HSE06 predicts that RbCdBiBr6 in P312 (using the CsCdBiBr6 cell parameters) has an average nearest-neighbor distance of 2.913 Å and an average Rb-site bond length (6 nearest neighbors) of 3.652 Å.
r2SCAN+SOC predicts that Sr2CrNbO6 in Fm-3m (ferromagnetically ordered) has a calculated E_gap of 1.5 eV. In the lab, Sr2CrNbO6 (Fm-3m) shows a band gap of 2.36 eV (diffuse reflectance).
r2SCAN+rVV10 gives ZrSnTe10 in Amm2 a DOS near E_F (about ±0.4 eV) of 0.355 states/eV per atom.
PET-OMat-S (machine-learned potential) predicts that Zr3NiGe2Si2 in Pmm2 (at 10 GPa) has an atomic volume of 16 Å3/atom.
HSE06 predicts that AgCuAl2S4 in I-42m (+0.5% (001) biaxial strain) has a calculated direct band gap of 2.598 eV, a hole effective mass (harmonic mean over directions) of 0.649 m0, an elastic strain energy of 0.239 meV per atom and a mean in-plane stress (negative in compression) of 0.467 GPa.
MACE-MPA-0 (machine-learned potential) predicts that UCuSb in P63/mmc (remark: doubtful: the cell is unstable against strain in DFT) has an elastic stiffness c44 of 55.84 GPa and a Poisson's ratio (Voigt–Reuss–Hill average) of 0.362.
PET-OMat-S (machine-learned potential) gives NiMn2S4 in C2/m (remark: not the ground state) a ΔH_f of -0.5 eV per atom.
rev-vdW-DF2 gives N in P-1 (+1.5% uniaxial strain along [010], other dimensions held) (remark: doubtful) a hole effective mass (harmonic mean over directions) of 5.101 m0.
r2SCAN+D3(BJ) predicts that C10H12Br2CuN4O2 in P-1 (at 4 GPa) (remark: without LO-TO splitting) has a highest-frequency Γ mode without LO–TO splitting of 3249 cm^-1.
BEEF-vdW predicts that Fe4CoGa5 in P4/mmm (+1% biaxial strain in the (001) plane) has a DOS near E_F (about ±0.2 eV) of 0.976 states/eV per atom, a spin polarization ratio near the Fermi energy of -68.19 % and a maximum atom-resolved spin moment of 0.803 μB.
r2SCAN predicts that ordered Sn0.4Ge0.3Si0.3 in Imm2 (-4.5% (001) biaxial strain) has a DOS near E_F (about ±0.2 eV) of 0.088 states/eV per atom, an elastic strain energy of 41.56 meV per atom and a mean in-plane stress (negative in compression) of -5.662 GPa.
HSE06 gives Li4Sr4Bi3Sb in I4mm (+1.5% axial strain along [100] at fixed cross-section) (remark: doubtful) a conduction-band effective mass of 0.51 m0.
r2SCAN gives ordered Lu2Sn0.5Si0.5S in I-4m2 a bulk modulus B of 76 GPa.
optB88-vdW predicts that Pd3SeS5 in R3 (-2% biaxial strain in the (0001) plane) has a DOS near E_F (about ±0.2 eV) of 0.300 states/eV per atom.
PBEsol gives BAl3P4 in Amm2 a hole effective mass (harmonic mean over directions) of 0.331 m0.
TPSS gives TlSb2 in P6/mmm a DOS near E_F (about ±0.2 eV) of 0.496 states/eV per atom.